Computed values

## Cs3Ge3BrCl8 [Pmn21]
r2SCAN+rVV10 results
volume: 31.2 Å³ per atom

## BaSn2 [P-3m1]
r2SCAN+rVV10 results
volume: 35.2 Å³ per atom
observed: volume = 34.65 Å³/atom (293 K, diffraction)

## cubic ScWTcRu [F4̄3m]
DFT (r2SCAN) results
volume: 15.4 Å³ per atom

## Ga3AsS3 [Pmn21]
DFT (r2SCAN) results
volume: 22.4 Å³ per atom